First-principles data

GGA-PBEsol run on CrCS (100) surface (space group Pmn21, No. 31), 5.8 Å thick film (remark: doubtful: the cells may differ in a second way, such as a distortion that only some of them made, so their differences needn't come from the stated change) finished: net moment = 0.33 μB per atom
SCAN run on GaAl4P4As (space group R3m), (11-20) surface, 3.9 Å film finished: calculated band gap = 2.47 eV
HSE run on LaY3Al4O12 (space group Im-3m, No. 229) (remark: doubtful: it includes the strain energy of another functional's geometry) finished: energy of mixing from LaAlO3 and YAlO3 in the Pm-3m structure = 3.766 meV/atom
r²SCAN run on HfZrN2 (space group P-6m2, No. 187), oxygen dopant on a nitrogen site (O_N), doped with 5.56% oxygen and biaxially strained by -1.2% in the (0001) plane finished: density of states within about 0.4 eV of the Fermi level = 0.251 states/eV per atom
HSE06@PBE run on ZnSe, film, in (10-10) orientation,, thickness of about 14 Å, with substitution of the outermost Se by Te finished: electron affinity = 3.48 eV
PBEsol0 run on Al2PAs (space group R3m, No. 160) finished: calculated band gap = 2.77 eV
GGA-PBEsol run on IrWO5 (010) surface (space group Amm2, No. 38), 3.9 Å thick film finished: surface energy = 0.58 J/m²
DFT-LDA run on CrSBr (space group Pmmn, No. 59), isolated sheet, 2-layer stack finished: electron affinity = 5.52 eV
GGA-PBEsol run on Ru, film, in (0001) orientation,, thickness of about 9 Å, with substitution of the outermost Ru by Mo finished: work function = 5.18 eV
r²SCAN run on Al2Se3 (space group R3, No. 146), arsenic dopant on a selenium site (As_Se) (site 2 of 4), 1 in every 24 substituted finished: lattice constant a = 6.691 Å, lattice constant c = 19.35 Å, mean distance from the doped site to its 4 nearest neighbours = 2.477 Å, change in volume per atom = 0.020 %
GGA-PBEsol run on L21 MnCo2Si finished: lattice constant a = 5.559 Å [experiment: a = 5.645 Å (Heusler)]
HSE06@PBE run on GaAl2Sb3 (space group P3m1, No. 156) finished: calculated widest gap near the Fermi level = 1.150 eV, calculated gap between filled and empty levels = 1.150 eV
GGA-PBE run on CuPt-ordered Ga2PAs (space group R3m), (11-20) surface, 7.8 Å film finished: electron affinity = 3.97 eV
PW91 run on Ge7Si3 (space group Cm, No. 8), phosphorus dopant on a silicon site (P_Si) (next to 3 Ge and 1 Si), 1 in every 9 substituted (remark: doubtful: it includes the strain energy of another functional's geometry) finished: substitution energy = 0.50 eV
PBE0@PBE run on SnZnSe2 (space group R3m, No. 160), isolated sheet, 3-layer stack (remark: doubtful) finished: ionization potential = 4.95 eV
GGA-PBEsol run on Sn2Si3C5 (space group R3m), neutral C vacancy (site 4 of 5), 30-atom cell finished: mean outward shift of the defect site's first shell of neighbours = 0.012 Å, largest shift of a host atom = 0.236 Å
r²SCAN run on Ta3GeSi5 (001) surface (space group C2, No. 5), 13.3 Å thick film (remark: doubtful: it includes the strain energy of another functional's geometry) finished: surface energy = 2.51 J/m²
GGA-PBE run on CsRbFCl (110) surface (space group P4mm, No. 99), 6.3 Å thick film finished: mean distance to the nearest neighbour = 2.825 Å, distance between the film's outermost nuclei = 3.427 Å, shortest distance between two atoms = 2.647 Å
GGA-PBE run on L10 NiFe finished: density of states within about 0.2 eV of the Fermi level = 0.586 states/eV per atom, mean Fermi velocity = 4.887 10⁵ m/s, spin polarisation near the Fermi level = -39.75 %, largest spin moment on one atom = 2.724 μB [experiment: NiFe (alloy, Fm-3m): ordered moment = 2.6 μB (for Fe, neutron diffuse scattering)]
GGA-PBE run on Ag (111) surface (space group Fm-3m, No. 225), 4.8 Å thick film finished: mean distance to the nearest neighbour = 2.905 Å, distance between the film's outermost nuclei = 2.360 Å, shortest distance between two atoms = 2.905 Å
DFT-LDA run on CdO (001) surface (space group Fm-3m, No. 225), 14.1 Å thick film (remark: doubtful) finished: work function = 5.30 eV
AM05 run on ZrO2, film, in (010) orientation,, ca. 10 Å thick finished: ionization potential = 6.96 eV
PBE+D3(BJ) run on InGaSSe (space group R3m, No. 160) finished: lowest optical phonon at the zone centre (negative if imaginary) = 49.73 cm⁻¹
PBE0 run on Ga2AlN3 (space group P3m1), C substituting for N (next to 4 Ga), under +4.5% of biaxial strain in the (0001) plane ({111} on the underlying cubic axes), 1 in 12 finished: calculated gap between filled and empty levels = 0.000 eV